EuB₆ (Pm3̄m, #221) was studied in HSEsol, where its calculated band gap equals 0.00 eV.

Within CAM-B3LYP, In₃Ru (P4₂/mnm, #136) (structure relaxed at the r²SCAN level) is found to have a calculated band gap of 2.70 eV.

Within DFT-r2SCAN, InGdBa₂Se₅ (Cmc2₁, #36) is found to have a calculated band gap of 1.53 eV. In experiments on it, the band gap is 2.24 eV (diffuse reflectance).

Cs₅P₅Se₁₂ (P4̄, #81) was studied in HSE06+D3, where its calculated band gap equals 2.20 eV. When it is measured, the optical gap is 2.17 eV (approximate absorption edge).